First-principles data

[r2SCAN] ZrTiMn2Co2Ga2 (space group No. 115), 1/1 superlattice: calculated band gap = 0.00 eV
[HSE06] Zr2CuAsP (space group No. 156), 2/2 superlattice: formation energy = -1.04 eV/atom
[r2SCAN] BeHgSi2As4 (space group No. 82): calculated band gap = 1.33 eV
[HSEsol] Cs2LaReN4 (space group No. 82): calculated band gap = 2.72 eV
[PET-MAD-S 1.6 (machine-learned potential)] Lu4Sb2BiAs (space group No. 166), 1/1 superlattice: elastic constant C44 = 56.04 GPa, Poisson's ratio (Hill average) = 0.233, longitudinal speed of sound in a polycrystal = 3.582 km/s, transverse speed of sound in a polycrystal = 2.114 km/s, elastic Debye temperature = 233.6 K
[r2SCAN] TaCoMo (space group No. 115), 2/2 superlattice: bulk modulus = 249 GPa
[r2SCAN] ZrTaSiGe3 (space group No. 25), 2/2 superlattice: density = 8.586 g/cm³, mean distance to the nearest neighbour = 2.754 Å, lattice constant a = 4.757 Å, lattice constant b = 4.759 Å, lattice constant c = 17.71 Å, mean distance from Ta to its 10 nearest neighbours = 2.758 Å
[PET-OMAD-S (machine-learned potential)] Ta2Pd5Ir5 (space group No. 13), 2/2 superlattice: formation energy = -0.37 eV/atom
[PBEsol] NaSrSb (space group No. 216): calculated band gap = 1.57 eV
[PBEsol+DMFT] Zn3Ir3Co2 (space group No. 59), 2/2 superlattice: largest lasting moment of a d shell in the paramagnet = 0.504 μB, largest instantaneous moment of a d shell = 1.507 μB, mass enhancement of the quasiparticles = 1.460
[PET-MAD-S 1.6 (machine-learned potential)] Sc2TaNbN4 (space group No. 156), 3/3 superlattice: volume = 10.9 Å³/atom
[HSE06] FrKAgAuTe2 (space group No. 156), 1/1 superlattice: calculated band gap = 0.25 eV
[HSE06+D3(BJ)] SnHgSe2, atomically thin sheet (remark: doubtful): electron affinity = 4.25 eV
[PBEsol] AgAuIn2 (space group No. 26), 1/1 superlattice: volume = 20.8 Å³/atom
[SevenNet-l3i5 (machine-learned potential)] L12 VCo3: volume = 10.9 Å³/atom [observed: VCo3 (P6/mmm): volume 11.21 Å³/atom (diffraction)]
[r2SCAN] Al2AsP (space group P-6m2), 1 + 1 superlattice: bulk modulus = 103 GPa
[PBEsol] Fr2PtH2 (space group I4/mmm): electron effective mass = 0.31 m_e
[r²SCAN+rVV10] MoWIrCo (space group No. 123), 1/1 superlattice: density of states within about 0.4 eV of the Fermi level = 0.587 states/eV per atom
[r²SCAN+D3(BJ)] PNBrCl (space group No. 8), 1/1 superlattice: formation energy = -0.69 eV/atom
[WC] Ta3Te (space group No. 223): calculated band gap = 0.00 eV
[LDA] Mg2Ga2S5, atomically thin sheet: calculated smallest direct gap = 1.289 eV
[BEEF-vdW] HfZrAl3 (space group No. 9), 2/2 superlattice: density of states within about 0.4 eV of the Fermi level = 0.559 states/eV per atom
[BEEF-vdW] Zr3Ta3AlIr (space group No. 146), 1/1 superlattice: formation energy = -0.28 eV/atom
[r2SCAN] fluorite calcium difluoride: volume = 13.4 Å³/atom [observed: volume 13.58 Å³/atom (diffraction)]